Simulation summary

When Ta$_{3}$Ti$_{2}$CN$_{4}$ (space group P3m1) is calculated with SevenNet-l3i5 (machine-learned potential) (remark: without LO-TO splitting), the maximum zone-center phonon frequency (no LO-TO splitting) is 677 1/cm. We ran HSE06+D3 on CaMgVI$_{6}$ (space group P312) (+2% (0001) biaxial strain, out-of-plane dimension fixed) (remark: without LO-TO splitting) and found that its maximum zone-center phonon frequency (no LO-TO splitting) is 218 1/cm. We ran r2SCAN meta-GGA on Li2MgGeTe4 (space group I-4) (+1% biaxial strain in the (001) plane) (remark: without LO-TO splitting) and found that its maximum zone-center phonon frequency (no LO-TO splitting) is 325 1/cm. When La2Rh2AlSi (space group P4mm) is calculated with DFT (PBEsol) (remark: without LO-TO splitting), the maximum zone-center phonon frequency (no LO-TO splitting) is 333 1/cm. We ran HSE06 hybrid DFT on Ti$_{2}$W (space group I4/mmm) (remark: without LO-TO splitting) and found that its maximum zone-center phonon frequency (no LO-TO splitting) is 281 1/cm. We ran PET-MAD-S 1.6 (machine-learned potential) on ordered Ta$_{0.5}$Nb$_{0.5}$Pt (space group C2/m) (remark: without LO-TO splitting) and found that its maximum zone-center phonon frequency (no LO-TO splitting) is 253 1/cm. We ran r2SCAN+D3(BJ) on Bi$_{6}$S$_{2}$Se$_{2}$Te$_{5}$ (space group C2/m) (remark: without LO-TO splitting) and found that its maximum zone-center phonon frequency (no LO-TO splitting) is 231 1/cm. We ran GFN1-xTB (tight binding) on Pb$_{3}$CdTe$_{4}$ (space group P4/mmm) (remark: without LO-TO splitting) and found that its maximum zone-center phonon frequency (no LO-TO splitting) is 152 1/cm. We ran r2SCAN meta-GGA on BeO (space group I4/m) (remark: without LO-TO splitting) and found that its maximum zone-center phonon frequency (no LO-TO splitting) is 1058 1/cm. In experiments on BeO (bromellite, P63mc), the highest zone-centre phonon is 1097 cm⁻¹ (Raman). We ran CHGNet 0.3.0 (machine-learned potential) on LiRh2In (space group Fm-3m) (remark: without LO-TO splitting) and found that its maximum zone-center phonon frequency (no LO-TO splitting) is 277 1/cm. When CdO (space group P63mc) is calculated with PET-OMat-S (machine-learned potential) (remark: without LO-TO splitting), the maximum zone-center phonon frequency (no LO-TO splitting) is 441 1/cm. As measured, CdO (rocksalt, Fm-3m) has a highest zone-centre phonon of 262 cm⁻¹ (infrared measurements). When Na$_{2}$PbHgCl$_{6}$ (space group R3) (+1.5% [1$\bar{1}$00] uniaxial strain) is calculated with DFT (PBEsol) (remark: without LO-TO splitting), the maximum zone-center phonon frequency (no LO-TO splitting) is 238 1/cm. When Be$_{2}$AgGaSe$_{4}$ (space group I$\bar{4}$2m) is calculated with MACE-MPA-0+D3(BJ) (machine-learned potential) (remark: without LO-TO splitting), the maximum zone-center phonon frequency (no LO-TO splitting) is 484 1/cm. When In$_{5}$Al$_{2}$P$_{4}$As$_{3}$ (space group R3m) (biaxial ε$_{∥}$ = +1.6%, (0001) plane) is calculated with PET-OMAD-S+D3(BJ) (machine-learned potential) (remark: without LO-TO splitting), the maximum zone-center phonon frequency (no LO-TO splitting) is 437 1/cm. We ran SevenNet-l3i5 (machine-learned potential) on CaMn2P2 (space group P-3m1) (+1.5% uniaxial strain along [0001], other dimensions held) (remark: without LO-TO splitting) and found that its maximum zone-center phonon frequency (no LO-TO splitting) is 350 1/cm. We ran DFT (PBEsol) on RbLaSTe (space group R3m) (remark: without LO-TO splitting) and found that its maximum zone-center phonon frequency (no LO-TO splitting) is 200 1/cm. We ran PET-OMAD-S (machine-learned potential) on In2Ga2PSb3 (space group P3m1) (+1.6% uniaxial strain along [0001], other dimensions held) (remark: without LO-TO splitting) and found that its maximum zone-center phonon frequency (no LO-TO splitting) is 293 1/cm. When Ca$_{3}$ZnO$_{4}$ (space group Pm) is calculated with rigid-ion Morse (force field) (remark: without LO-TO splitting), the maximum zone-center phonon frequency (no LO-TO splitting) is 600 1/cm. When RaB$_{2}$H$_{6}$ (space group R3m) is calculated with r2SCAN meta-GGA (remark: without LO-TO splitting), the maximum zone-center phonon frequency (no LO-TO splitting) is 2318 1/cm. When Ta$_{2}$AuMg (space group P4/mmm) is calculated with PET-OMat-S (machine-learned potential) (remark: without LO-TO splitting), the maximum zone-center phonon frequency (no LO-TO splitting) is 255 1/cm. We ran PET-OMat-S (machine-learned potential) on RbKCa2Sb2 (space group P4mm) (remark: without LO-TO splitting) and found that its maximum zone-center phonon frequency (no LO-TO splitting) is 191 1/cm. When MgRhCuGa (space group Pmmm) is calculated with MACE-MPA-0 (machine-learned potential) (remark: without LO-TO splitting), the maximum zone-center phonon frequency (no LO-TO splitting) is 293 1/cm. When CsGaBr$_{3}$ (space group C2/m) is calculated with DFT (PBEsol) (remark: without LO-TO splitting), the maximum zone-center phonon frequency (no LO-TO splitting) is 304 1/cm. We ran vdW-DF2 on ordered Ba$_{0.5}$Sr$_{0.5}$TaO$_{3}$ (space group P4/mmm) (remark: without LO-TO splitting) and found that its maximum zone-center phonon frequency (no LO-TO splitting) is 597 1/cm.